Computed values

Formula & Space group & Case & Method & Remark & Calculated band gap [eV] & measured \\
\hline
In4PAsSb2 & Aem2, no. 39 & - & GAM & - & 0.00 & - \\
wolframite-type iron orthoniobate & - & (001) plane strained biaxially by +1% & r²SCAN & - & 1.36 & unstrained FeNbO4 (monoclinic, P2/c): optical gap = 2.04 eV (powder, diffuse reflectance) \\
ScNbN2 & P-6m2 & - & HSE06 & - & 0.00 & - \\
Ba2PdO3 & Immm, no. 71 & - & vdW-DF-cx & - & 0.00 & - \\
Nb3S2Te4 & P3m1, no. 156 & pressurized to 4.5 GPa & MS2 & - & 0.00 & - \\
MgNdNi2P2 & P-3m1, no. 164 & - & r²SCAN & doubtful: it relaxed to a cell whose proportions differ from the given one's by over 8% & 0.00 & - \\
YScO3 & Pmn21 & - & r2SCANh & - & 3.54 & YScO3 (phase not stated): band gap = 5.8 eV (film, co-sputtered on Ge) \\
InAlB2Sb4 & I-42m & - & HSE06 & - & 0.22 & - \\
AuCuCl6 & R-3, no. 148 & - & B3PW91 & doubtful & 0.97 & - \\
Ge3SSe3Te2 & P3m1, no. 156 & - & TM & - & 0.00 & - \\
lead metastannate & I4/mcm, no. 140 & - & r²SCAN & - & 2.28 & PbSnO3 (Fd-3m): band gap = 2.8 eV (powder, UV-vis diffuse reflectance) \\
O & P42/mnm & - & HSE06+D3 & - & 4.07 & - \\